DFT (PBEsol) predicts that a neutral Sr monovacancy in SrIn2N2 (space group P63/mmc, no. 194) (40-site supercell) (remark: doubtful: the moment doesn't fit the electron count, so bands are partly filled on this k-mesh) has a computed largest eigenvalue gap in the neighborhood of the Fermi level of 0.204 eV and a computed gap between the highest occupied and lowest unoccupied levels of 0.000 eV. DFT (PBEsol) predicts that lithium permanganate (space group Cmcm, no. 63) has a computed largest eigenvalue gap in the neighborhood of the Fermi level of 1.470 eV and a computed gap between the highest occupied and lowest unoccupied levels of 1.470 eV. hybrid DFT (HSE06) gives a neutral Pd monovacancy (4-fold site) in Pd3ZnO6 (space group Cmmm, no. 65) (40-site supercell) (remark: doubtful) a computed largest eigenvalue gap in the neighborhood of the Fermi level of 0.557 eV. hybrid DFT (HSE06) predicts that Ba on the Cs site in cesium strontium fluoride (space group R-3c, no. 167) (substitution level 1/6) has a computed largest eigenvalue gap in the neighborhood of the Fermi level of 7.724 eV and a computed gap between the highest occupied and lowest unoccupied levels of 0.000 eV. DD-RSH-CAM gives FeSeO3F (space group P21/c) (remark: not the ground state) a computed largest eigenvalue gap in the neighborhood of the Fermi level of 5.500 eV, a computed gap between the highest occupied and lowest unoccupied levels of 5.500 eV and a largest single-site spin moment (m_max) of 4.467 Bohr magnetons. DFT (PBEsol) gives Cs6Tl3Ti3Br16Cl2 (space group Cm, no. 8) (two solute atoms near each other) a computed largest eigenvalue gap in the neighborhood of the Fermi level of 1.817 eV and a computed gap between the highest occupied and lowest unoccupied levels of 0.000 eV. r²SCANh predicts that neutral interstitial S in Sb2STe2 (space group Cm, no. 8) (30-site supercell) (remark: doubtful) has a computed largest eigenvalue gap in the neighborhood of the Fermi level of 0.228 eV and a computed gap between the highest occupied and lowest unoccupied levels of 0.228 eV. hybrid DFT (HSE06) gives CsLi2YBr6 (space group P1) a computed largest eigenvalue gap in the neighborhood of the Fermi level of 5.523 eV and a computed gap between the highest occupied and lowest unoccupied levels of 5.523 eV. PBEsol0 gives In on the B site (site 3 of 4) in YMoB4 (space group Pbam, no. 55) (substitution level 1/32) (remark: doubtful) a computed largest eigenvalue gap in the neighborhood of the Fermi level of 0.561 eV and a computed gap between the highest occupied and lowest unoccupied levels of 0.561 eV. As measured, undoped YMoB4 (Pbam) has a band gap of 0.28 eV (resistivity vs temperature). hybrid DFT (HSE06) gives a neutral S monovacancy (site 1 of 6) in NaYP2S6 (space group P-1, no. 2) (40-site supercell) a computed largest eigenvalue gap in the neighborhood of the Fermi level of 3.162 eV and a computed gap between the highest occupied and lowest unoccupied levels of 3.162 eV. DFT (r2SCAN) gives a neutral Ge monovacancy in Li2CaGe (space group Fm-3m, no. 225) (64-site supercell) a computed largest eigenvalue gap in the neighborhood of the Fermi level of 0.682 eV and a computed gap between the highest occupied and lowest unoccupied levels of 0.000 eV. r²SCAN+D3(BJ)-ATM gives a neutral O monovacancy (site 5 of 6) in MgCdZn4O6 (space group Pm, no. 6) (24-site supercell) a computed largest eigenvalue gap in the neighborhood of the Fermi level of 1.614 eV and a computed gap between the highest occupied and lowest unoccupied levels of 1.614 eV. CAM-B3LYP gives GaAlS3 (space group R32, no. 155) a computed largest eigenvalue gap in the neighborhood of the Fermi level of 5.194 eV and a computed gap between the highest occupied and lowest unoccupied levels of 5.194 eV. HSE12 predicts that In4GaN5 (space group R3m) has a computed largest eigenvalue gap in the neighborhood of the Fermi level of 1.049 eV and a computed gap between the highest occupied and lowest unoccupied levels of 1.049 eV. Experiment gives Ga0.2In0.8N (alloy, P63mc) a band gap of 0.98 eV (film, 10 K, photoluminescence). hybrid DFT (HSE06) gives Y3Sc4N7 (space group R-3m, no. 166) a computed largest eigenvalue gap in the neighborhood of the Fermi level of 0.890 eV and a computed gap between the highest occupied and lowest unoccupied levels of 0.890 eV. HISS predicts that Mg3Ti5BiO15 (space group P1) (close pair) has a computed largest eigenvalue gap in the neighborhood of the Fermi level of 2.773 eV and a computed gap between the highest occupied and lowest unoccupied levels of 2.773 eV.